Calculated properties

Calculations on the point defect V_{C} (q = 0) in hexagonal CSi5 in No. 187 (36-atom cell) with GFN1-xTB (tight binding) (remark: doubtful: a label or description may not fit the structure that was computed) yield a density of states within about 0.4 eV of the Fermi level of 0.230 states/eV per atom.
Calculations on the point defect Al_{Ge} in orthorhombic ordered Ge0.5Sn0.5O2 in No. 65 (1 in 4) with PW91 (remark: doubtful: it includes the strain energy of another functional's geometry) yield a substitution energy of -2.58 eV.
With MACE-MPA-0+D3(BJ) (machine-learned potential), we obtain for rhombohedral LiNO3 in No. 167 a formation energy of -1.21 eV per atom. Experiment gives it a formation enthalpy of -115.47 kcal/mol (298 K).
With PET-OMAD-S (machine-learned potential), we obtain for the rhombohedral AsGePZn(11-20) surface in No. 160 (3.9 Å film) a surface energy of 0.61 J/m².
With DFT-LDA, we obtain for the orthorhombic C4CoSc3(100) surface in No. 71 (8.5 Å film) a work function of 4.00 eV.
With PW91, we obtain for the point defect Ga_{B} (q = 0) in calcite-type BGaO3 in No. 167 (40-atom cell, from the pure elements) (remark: doubtful: it includes the strain energy of another functional's geometry) a formation energy of 3.37 eV.
With GGA-PBEsol, we obtain for orthorhombic ordered Sc0.6In0.4N in No. 71 a mean electron effective mass of 0.29 electron masses.
With GGA-PBE, we obtain for the point defect N_{S} (next to 3 Cd and 1 Zn) in trigonal ordered Cd0.5Zn0.5S in No. 156 (12.5% N) (remark: doubtful) a net spin moment of the cell of 0.194 μB and a largest spin moment on one atom of 0.065 μB.
Calculations on the tetragonal ordered MgSn0.5Si0.5N2(100) surface in No. 82 (7.1 Å film) with PET-OMat-S (machine-learned potential) yield a surface energy of 2.65 J/m².
Calculations on the point defect V_{O} (q = 0) (site 2 of 4) in orthorhombic NbO4Sc in No. 26 (24-atom cell, from the pure elements) with MACE-MPA-0 (machine-learned potential) yield a formation energy of 4.47 eV.
With GGA-PBE, we obtain for the orthorhombic Ge2NiPt(100) surface in No. 31 (3.7 Å film) a density of states at the Fermi level of 0.398 states/eV per atom.
Calculations on B8P3N5 in Cm with GGA-PBEsol yield a mean distance from N to its 4 nearest neighbours of 1.644 Å and a mean distance from P to its 4 nearest neighbours of 1.886 Å.
With SevenNet-l3i5 (machine-learned potential), we obtain for the point defect V_{Mo} (q = 0) (site 1 of 3) in trigonal Mo7N8Ti in No. 156 (32-atom cell, from the pure elements) a formation energy of 1.36 eV.
With r²SCAN, we obtain for the (100) surface of SrCl2 in Pnnm (16.5 Å film) a calculated smallest direct gap of 5.731 eV. When bulk SrCl2 (Fm-3m) is measured, the band gap is 7.5 eV (Cl K and L2).
Calculations on the (110) surface of Lu2Si2O7 in C2/m (15.8 Å film) with GGA-PBE yield a calculated band gap of 4.24 eV. As measured, bulk Lu2Si2O7 (C2/m) has an optical gap of 7.15 eV (10 K, exciton peak in synchrotron VUV luminescence excitation).
Calculations on Bi substituting for Si in GeSiS4 in I-4 (1 in 5) with HSE06@PBE yield a calculated widest gap near the Fermi level of 1.629 eV, a calculated gap between filled and empty levels of 0.749 eV, a net spin moment of the cell of 1 μB and a largest spin moment on one atom of 0.117 μB.